Simulation summary

Formula  Space group  System  experimental value  Method  Remark  Semilocal ionisation energy [eV]  Semilocal electron affinity [eV]
SrNb2O4  Pbcm  (001) surface, against: GaN  -  r2SCAN  -  3.17  1.86
MgCdS2  I-42d  (110) surface  -  r²SCAN+rVV10  -  6.62  3.93
(011) Pt4Te3I4 surface  P-1, no. 2  -  -  r²SCAN+rVV10  -  5.61  4.88
(110) chalcopyrite GaAgS2 surface  I-42d, no. 122  -  -  r²SCAN+rVV10  -  6.06  4.42
(31-1) TlRbO surface  C2/m, no. 12  -  -  r²SCAN+rVV10  -  3.37  1.83
(10-1) BeLiBO3 surface  P21/c, no. 14  -  -  r²SCAN+rVV10  -  7.00  0.05
Cd3PCl3  P-3m1  (0001) surface, atoms: as cut, against: water  -  r²SCAN+rVV10  from the mean of two faces 1.1 eV apart  7.08  4.72
(201) Nb2Li6O7 surface  C2/c, no. 15  -  -  r2SCAN  about 0.7 eV more on a face of like energy  2.56  2.17
(11-20) Zn2CaAs2 surface  P-3m1, no. 164  -  -  r²SCAN+rVV10  -  4.10  3.15
(100) SnSrO2 surface  Pmmn, no. 59  atoms: as cut  -  r²SCAN+rVV10  -  4.57  3.24
(102) GaHg2CuS4 surface  I-42m, no. 121  -  -  r²SCAN+rVV10  -  5.42  5.16
(10-2) Zn2TeCl3 surface  P21/c, no. 14  against: TiO2  -  r²SCAN+rVV10  -  7.14  4.35
(100) MgB12C2 surface  Imma, no. 74  -  -  r²SCAN+rVV10  -  5.17  2.79
Er2MgSe4  Pnma  (101) surface, against: water  -  r²SCAN+rVV10  about 1.5 eV more on a face of like energy; 4f levels left out  5.26  2.83
(10-1) farringtonite Mg3P2O8 surface  P21/c, no. 14  -  -  r2SCAN  -  8.46  2.56
zinc-blende BeS  F-43m  (110) surface, atoms: as cut  -  r²SCAN+rVV10  -  5.80  2.27
(001) ZrMgN2 surface  I41/amd, no. 141  atoms: as cut  -  r²SCAN+rVV10  -  4.30  3.33
(010) ScZnCsSe3 surface  Cmcm, no. 63  atoms: as cut  -  r²SCAN+rVV10  -  1.83  -0.15
(110) zinc-blende ZnTe surface  -  -  ionisation energy 5.76 eV ((110) face); ZnTe (zincblende, F-43m): electron affinity 3.53 eV  r2SCAN  -  5.40  3.69
(100) α-AlO2H surface  -  atoms: as cut  -  r²SCAN+rVV10  -  7.93  1.30
(001) In2Sr3P4 surface  Pnnm, no. 58  atoms: as cut  -  r²SCAN+rVV10  -  3.95  2.97
(010) Ag3AsS4 surface  Pmn21, no. 31  atoms: as cut  -  r²SCAN+rVV10  -  5.49  4.54
(100) Cd3Te2S surface  Imm2, no. 44  against: TiO2  -  r²SCAN+rVV10  -  5.62  4.63
ZnGa2GeN4  Pmn21  (110) surface, against: GaN  -  r²SCAN+rVV10  -  6.04  3.72